Calculated properties

* AlBN2 (Pm), +1% axial strain in the [100] direction: RS-DDH computed band gap 3.3 eV
* CuC4N2H4Cl2 (C2/m), under 6 GPa: rVV10 average volume per atom 10 Å³ per atom; vs lab value: CuC4N2H4Cl2 (C2/m) at ambient pressure: volume = 11.75 Å³/atom (295 K, diffraction)
* Ca4Pt (Pm-3m): HSE lowest zone-center optical phonon frequency (negative if imaginary) 54.44 cm⁻¹
* ordered Ti0.75Zr0.25 (Cmmm): PET-OMat-S (machine-learned potential) average volume per atom 19 Å³ per atom
* MnAlGe (I4mm), at the lattice parameters of MnAlSi: LDA (VWN) computed band gap 0.3 eV; vs lab value: unstrained MnAlGe (P4/nmm): band gap = 0 eV (metallic, no gap)
* YGaO2S (P4mm): HSE E_f -2.5 eV atom⁻¹
* Lu2BiSbO6 (R3), -1% biaxial strain in the (0001) plane: MS-B86bl average volume per atom 17 Å³ per atom
* MoRu2Ni (P-6m2), under 3 GPa: HSE computed band gap 0.0 eV